DFT results

[PBEsol] Y2C3 (yttrium sesquicarbide) (No. 220): density of states N(E) averaged over approximately EF ± 0.4 eV = 0.358 states/eV per atom
[SCAN] Zr2CN (Pmmn): density of states N(E) averaged over approximately EF ± 0.4 eV = 0.365 states/eV per atom
[r2SCAN] Ta5NbN6 (Cm): density of states N(E) averaged over approximately EF ± 0.4 eV = 0.101 states/eV per atom
[PBEsol] Hf2Zr3MoN6 (No. 8), -1.5% (100) biaxial strain: density of states N(E) averaged over approximately EF ± 0.4 eV = 0.354 states/eV per atom
[r2SCAN] Bi (C2/m): density of states N(E) averaged over approximately EF ± 0.4 eV = 0.539 states/eV per atom
[r2SCAN] Co2Pt3Si10 (I4/mmm), -2.4% biaxial strain in the (001) plane: density of states N(E) averaged over approximately EF ± 0.4 eV = 0.167 states/eV per atom, energy relative to the unstrained structure = 9.290 meV per atom, average in-plane stress (tensile positive) = -4.252 GPa
[SCAN] HfW5CN5 (No. 156): density of states N(E) averaged over approximately EF ± 0.4 eV = 0.356 states/eV per atom
[rSCAN] Nb2CrCo3 (P63/mmc): density of states N(E) averaged over approximately EF ± 0.4 eV = 1.143 states/eV per atom
[vdW-DF] NbMo5N6 (No. 12), +3% axial strain in the [001] direction: density of states N(E) averaged over approximately EF ± 0.4 eV = 0.462 states/eV per atom
[PBEsol] Fe2W (No. 194), +3.6% [0001]/[1-100] shear strain (remark: doubtful): density of states N(E) averaged over approximately EF ± 0.4 eV = 1.167 states/eV per atom, spin polarisation near the Fermi level = 6.44 %, highest spin moment of any atom = 1.031 μ_B, energy relative to the unstrained structure = 6.299 meV per atom, shearing stress (τ) = 4.708 GPa
[r2SCAN] TiNbTa2Si8 (No. 21), -2.4% (010) biaxial strain: density of states N(E) averaged over approximately EF ± 0.4 eV = 0.274 states/eV per atom
[SCAN] WMoCrN3 (R32): density of states N(E) averaged over approximately EF ± 0.4 eV = 0.461 states/eV per atom, spin polarisation near the Fermi level = 50.29 %, highest spin moment of any atom = 2.613 μ_B
[PBEsol] MnZn4 (No. 229), +2% axial strain in the [001] direction (remark: not the ground state; doubtful): density of states N(E) averaged over approximately EF ± 0.4 eV = 0.755 states/eV per atom, spin polarisation near the Fermi level = -14.60 %
[LDA] HfZr2CN2 (No. 5): density of states N(E) averaged over approximately EF ± 0.4 eV = 0.273 states/eV per atom
[PW91] CuMnO2 (No. 123): density of states N(E) averaged over approximately EF ± 0.4 eV = 0.346 states/eV per atom, highest spin moment of any atom = 3.968 μ_B [measured: CuMnO2 (triclinic, magnetically ordered, P-1): ordered moment = 3.05 μB (powder, for Mn, earlier neutron diffraction)]
[PBEsol] Ag9In2Sb (No. 10): density of states N(E) averaged over approximately EF ± 0.4 eV = 0.279 states/eV per atom
[PBEsol] Cr2MnP3 (No. 164), at the lattice parameters of Cr2MnAs3 (remark: doubtful): density of states N(E) averaged over approximately EF ± 0.4 eV = 0.710 states/eV per atom
[PBE] ScTaSn2 (Pmn21): density of states N(E) averaged over approximately EF ± 0.4 eV = 0.496 states/eV per atom
[PBEsol] CoPtSi4 (No. 141), at the lattice parameters of CoNiSi4: density of states N(E) averaged over approximately EF ± 0.4 eV = 0.187 states/eV per atom
[PBEsol] MgRe4O8 (R-3m): density of states N(E) averaged over approximately EF ± 0.4 eV = 0.235 states/eV per atom
[PBE] spinel cobalt(II) orthosilicate: density of states N(E) averaged over approximately EF ± 0.4 eV = 0.595 states/eV per atom, spin polarisation near the Fermi level = -97.95 %, highest spin moment of any atom = 2.593 μ_B [measured: Co2SiO4 (olivine, Pnma): ordered moment = 3.86 μB (single crystal, for Co, 2.5 K, Co1 site (0,0,0), total moment, single-crystal neutron diffraction)]
[PBE+D3(BJ)] NbWMo2S8 (No. 187): density of states N(E) averaged over approximately EF ± 0.4 eV = 0.187 states/eV per atom
[PBEsol] W3Mo (No. 12), R-3m-type ordering: density of states N(E) averaged over approximately EF ± 0.4 eV = 0.525 states/eV per atom, ΔE relative to the P2/m configuration = -0.191 meV per atom
[PBE] HfTiV2O8 (Cmm2), +2.4% uniaxial strain along [100]: density of states N(E) averaged over approximately EF ± 0.4 eV = 0.381 states/eV per atom, highest spin moment of any atom = 1.075 μ_B, energy relative to the unstrained structure = 6.111 meV per atom, σ_uniaxial (tensile > 0) = 7.348 GPa